Calculated properties

| Compound | Space group | System | Functional | Result | experiment |
|---|---|---|---|---|---|
| La6CuSb2 | Imm2 | no spin | r2SCAN | formation energy per atom -0.72 eV atom⁻¹ | - |
| Li2Ti5Mo3O20 | Pnc2 | - | r2SCANh | calculated band gap E<sub>g</sub> 2.40 eV | - |
| 1T-MoS<sub>2</sub> | - | - | r2SCAN+rVV10 | incompressibility 52 GPa | MoS2 (P63/mmc): bulk modulus 53.4 GPa (powder, energy-dispersive synchrotron XRD in a diamond anvil cell) |
| AlGa<sub>2</sub>MgLiTe<sub>4</sub> | No. 14 | - | r2SCAN+rVV10 | theoretical density 4.37 g/cm³; energy above the convex hull of competing phases 74 meV atom⁻¹; energy of cohesion 3.20 eV atom⁻¹; D(E<sub>F</sub>) 0.14 per eV per atom | - |
| Nb<sub>5</sub>Ti<sub>4</sub>Li<sub>5</sub>SiO<sub>25</sub> | No. 1 | - | r2SCAN | static dielectric constant κ 32.3 | - |
| AuHgMgLuS<sub>4</sub> | No. 10 | - | HSEsol, of the electrons alone, at long wavelengths | Δn 0.548; refraction index 2.327 | - |
| Ni<sub>4</sub>La<sub>5</sub>C<sub>4</sub> | No. 119 | - | r2SCAN | cell volume per atom 19.5 A^3/atom | - |
| Sc<sub>2</sub>CdO<sub>4</sub> | No. 227 | - | HSE06 | calculated smallest direct gap 4.49 eV; calculated E<sub>g</sub>^SOC 4.48 eV | - |
| Mg<sub>3</sub>Tl<sub>2</sub>Te<sub>4</sub> | No. 62 | - | r2SCAN+rVV10 | theoretical density 5.04 g/cm³; energy above the convex hull of competing phases 93 meV atom⁻¹; energy of cohesion 2.95 eV atom⁻¹ | - |
| V<sub>2</sub>CP MAX phase | - | spin-orbit: if heavy | r2SCAN | r2SCAN logarithmically averaged phonon energy ħω_log, with the spin-orbit coupling correction if any 36.4 meV; r2SCAN London penetration depth λ<sub>L</sub> in the clean limit, including any SOC correction 55 nm; clean-limit coherence length (r2SCAN, with any SOC correction) 2205 nm; λ<sub>ep</sub>⟨(ħω)²⟩ in r²SCAN, including any correction for spin–orbit coupling 655 meV² | - |
| Au<sub>5</sub>W<sub>2</sub>Ta<sub>3</sub>Mg<sub>4</sub> | No. 123 | - | r2SCAN | net magnetic moment μ 0.00 μ_B/atom | - |
| CdAg<sub>2</sub>SiTe<sub>4</sub> | No. 7 | - | r2SCAN+rVV10 | a-axis lattice thermal conductivity at room temperature (r2SCAN, phonon BTE) 0.65 W/(m K); lattice thermal conductivity along the b axis at room temperature (BTE, r2SCAN) 0.59 W/(m K); κ<sub>L</sub> along c at room temperature (r2SCAN-BTE) 0.69 W/(m K); r2SCAN BTE mean free path Λ<sub>50</sub> at 50% thermal conductivity accumulation at room temperature 44.6 nm; κ<sub>L</sub> (avg., isotopically pure, 300 K, r2SCAN-BTE) 0.65 W/(m K); four-phonon scattering fraction for heat-carrying modes at room temperature from the Boltzmann transport equation with r2SCAN 28.4 % | - |
| GaCrB<sub>2</sub>O<sub>6</sub> | No. 148 | - | r2SCAN+U | calculated band gap E<sub>g</sub> 3.53 eV | - |
| Be<sub>5</sub>CdSe<sub>6</sub> | No. 157 | carriers: holes | PBEsol, with HSE06's band energies | hole mobility along the highest-mobility axis (full matrix elements) 190 cm²/Vs; basal-plane hole mobility (tetragonal, trigonal or hexagonal crystal) 190 cm²/Vs; μ<sub>h</sub> along c (tetragonal, trigonal or hexagonal) 79 cm²/Vs; p-type weighted mobility μ<sub>p</sub>(m<sub>d</sub>*/m<sub>0</sub>)^(3/2) 62 cm²/Vs; hole momentum relaxation time 49 fs; magnitude of the Seebeck coefficient at a hole concentration of 10¹⁸ cm⁻³ in that model 380 uV/K | - |
| PbRh<sub>3</sub>Ge<sub>2</sub> | No. 189 | - | r2SCAN | formation energy per atom -0.39 eV atom⁻¹ | - |
| SrBi4Nb2O11Te | Pmc21 | - | r2SCAN | net magnetic moment μ 0.00 μ_B/atom | - |